r2SCAN + SOC run on pyrochlore Y2Hf2O7 (Fd-3m), p-type transport finished: Seebeck coefficient S at T = 900 K and doping concentration 1e+18 cm⁻³ = 798 μV/K, Seebeck coefficient S at T = 900 K and doping concentration 1e+19 cm⁻³ = 599 μV/K, Seebeck coefficient S at T = 900 K and doping concentration 1e+20 cm⁻³ = 402 μV/K, Seebeck coefficient S at T = 900 K and doping concentration 1e+21 cm⁻³ = 210 μV/K
DFT (r2SCAN) run on Rb2Pt(CN)4 (Imma) finished: average frequency weighted by the Rb partial VDOS = 68 cm-1, average frequency weighted by the Pt partial VDOS = 117 cm-1, average frequency weighted by the C partial VDOS = 728 cm-1, average frequency weighted by the N partial VDOS = 508 cm-1
r2SCAN + SOC run on BaCa2S3 (P-3m1), conduction electrons finished: maximum power factor per unit relaxation time (PF/τ) at 300 K = 11 ×10¹⁰ W/(m K² s), maximum power factor per unit relaxation time (PF/τ) at 600 K = 29 ×10¹⁰ W/(m K² s), maximum power factor per unit relaxation time (PF/τ) at 900 K = 49 ×10¹⁰ W/(m K² s)
HSE06 + SOC run on ZnBeS2 (P-4m2), holes finished: Seebeck coefficient S at T = 600 K and doping concentration 1e+18 cm⁻³ = 631 μV/K, Seebeck coefficient S at T = 600 K and doping concentration 1e+19 cm⁻³ = 434 μV/K, Seebeck coefficient S at T = 600 K and doping concentration 1e+20 cm⁻³ = 245 μV/K, Seebeck coefficient S at T = 600 K and doping concentration 1e+21 cm⁻³ = 105 μV/K
DFT (r2SCAN) run on La3Ga4Cl (I4/mcm) finished: a-axis resistivity at 300 K = 55 μΩ cm, c-axis resistivity at 300 K = 46 μΩ cm
r2SCAN+U run on Ba3MnTa2O9 (P-3m1), at 600 K finished: frequency below which phonons contribute 50% of κ_L in 100 nm grains = 79 cm-1, frequency below which phonons contribute 90% of κ_L in 100 nm grains = 335 cm-1
DFT (r2SCAN) run on Ba3Ta6Si4O26 (P-62m) finished: atomic volume = 14.0 Å^3/atom; vs measured: volume 13.91 Å³/atom (diffraction)
hybrid DFT (HSE06) run on half-Heusler TmAuSn, conduction electrons finished: Seebeck coefficient S at T = 300 K and doping concentration 1e+18 cm⁻³ = -199 μV/K, Seebeck coefficient S at T = 300 K and doping concentration 1e+19 cm⁻³ = -311 μV/K, Seebeck coefficient S at T = 300 K and doping concentration 1e+20 cm⁻³ = -135 μV/K, Seebeck coefficient S at T = 300 K and doping concentration 1e+21 cm⁻³ = -31 μV/K
r2SCAN+U run on CaNiP2O7 (P-1) finished: net magnetic moment μ = 0.00 μB per atom
DFT (r2SCAN) run on Ag2SeS3 (Cc) finished: vibrational Helmholtz free energy at 50 K = 28 meV atom⁻¹, vibrational Helmholtz free energy at 100 K = 21 meV atom⁻¹, vibrational Helmholtz free energy at 200 K = -4 meV atom⁻¹, vibrational Helmholtz free energy at 298 K = -40 meV atom⁻¹, vibrational Helmholtz free energy at 600 K = -193 meV atom⁻¹, vibrational Helmholtz free energy at 1000 K = -455 meV atom⁻¹
DFT (r2SCAN) run on Ca2LaTaO6 (Pc) finished: refractive index with the optical electric field at polar angle 20° from the z-axis and azimuthal angle 180° from the x-axis = 2.003, refractive index n_b (E ∥ b) = 2.032, refractive index with the optical electric field at polar angle 70° from the z-axis and azimuthal angle 0° from the x-axis = 2.044
DFT (r2SCAN) run on dehydroxylated pyrophyllite (Al2Si4O11) (P-1), O 1s photoelectron line, reference: IrO2, in space group 136 finished: E_B referred to the valence-band maximum (VBM) = 530.58 eV, shift in binding energy = 0.58 eV, initial-state contribution to the binding energy shift = -2.74 eV, final-state contribution to the core-level shift = 3.33 eV